Simulation summary

BiRuF7 (#14) / r²SCAN+rVV10 / calculated least direct gap: 0.81 eV
Li2Fe3O5 (#12) / r²SCAN+U / energy of formation: -1.83 eV/atom
Cu3MoO3 (#193) / the learned potential PET-MAD, at its own relaxed structure and not DFT's / volume in a learned potential, at its own relaxed structure: 11.91 Å³ per atom / formation energy in a learned potential, at its own relaxed structures: -0.564 eV per atom / energy above rivals in a learned potential, at its own relaxed structures: 620 meV per atom
NbSe (#12) / r²SCAN+rVV10 / calculated band gap: 0.00 eV
Cu3AsP (#63) / r²SCAN+rVV10 / volume: 15.6 Å³/atom
Cd4Nb2O9 (#165) / HSE06 / calculated least direct gap: 3.87 eV
HfRu2Se6 (P3m1) / r²SCAN+rVV10 / volume: 21.8 Å³/atom
Mg8Fe2O11 (#164) / r2SCAN / bulk modulus: 107 GPa
SrFeF5 (C2/c) / r2SCAN / volume: 16.0 Å³/atom; vs experiment: SrFeF5 (P21/c): volume = 13.46 Å³/atom (diffraction)
BiPtAlSe4 (#12) / r²SCAN+rVV10 / density: 7.21 g/cm³ / energy above competing phases: 76 meV/atom / cohesive energy: 3.89 eV/atom
MgMn2Al (#225) / r2SCAN / shear modulus: 51 GPa / Young's modulus: 124 GPa
LaMoN3 (#159) / r2SCAN / electronic permittivity by r2SCAN: 9.76
ZnSb2 (Pna21), no spin / r²SCAN+rVV10 / volume: 30.6 Å³/atom
Gd2Zn2O5 (#33) / r2SCAN / density: 7.01 g/cm³ / energy above competing phases: 90 meV/atom / cohesive energy: 5.50 eV/atom
Ti2SnO6 (#13) / r²SCAN+rVV10 / net moment: 0.00 μB/atom
BaMgVF6 (Cccm) / r²SCAN+U / calculated band gap: 2.77 eV
Cr2MoO7 (Cm) / r2SCAN / shear modulus: 59 GPa / Young's modulus: 156 GPa
VZn2 (#191), (11-22) face / r²SCAN+D4 / work function: 4.29 eV
Ag3Sn2Ge3P6 (#217) / r2SCAN / bulk modulus: 70 GPa
h-MnInO3 (#185) / r²SCAN+U / density: 6.24 g/cm³ / energy above competing phases: 0 meV/atom
Sc2Al (#194) / r2SCAN / volume: 21.3 Å³/atom
ZrNbC2 (#166) / r2SCAN / net moment: 0.00 μB/atom
BaGdO (P4/nmm) / r2SCAN (remark: the magnetic order is undecided) / largest atomic moment: 6.94 μB / magnetisation: 0.00 T / size of the spin polarisation at Fermi level: 0.00 % / lead of parallel spins over the best other order: -13 meV per magnetic atom
Zr4V3CrAs4 (P4/mmm), (113) surface / r2SCAN / surface energy: 1.53 J/m2
CuInSn2SiN4 (R3m) / r²SCAN+rVV10 / density: 5.67 g/cm³ / energy above competing phases: 340 meV/atom / cohesive energy: 4.24 eV/atom / states at Fermi level: 0.20 per eV per atom
AgAlF5 (#15) / r2SCAN / calculated band gap: 1.17 eV
Ba2V3(PF6)F18 (R3m) / derived from DFT (r²SCAN) / band gap of the r2SCAN run from which G0W0 starts: 3.27 eV
FeBe3 (#221) / r2SCAN / energy of formation: -0.16 eV/atom
Al2SnO5 (#15) / r²SCAN+rVV10 / volume: 9.7 Å³/atom
V6CoNi (#200) / r2SCAN / energy of formation: -0.16 eV/atom
MgNiH2 (#123) / r2SCAN / bulk modulus: 102 GPa
MgNb (#221) / r2SCAN (remark: the magnetic order is undecided) / net moment: 0.00 μB/atom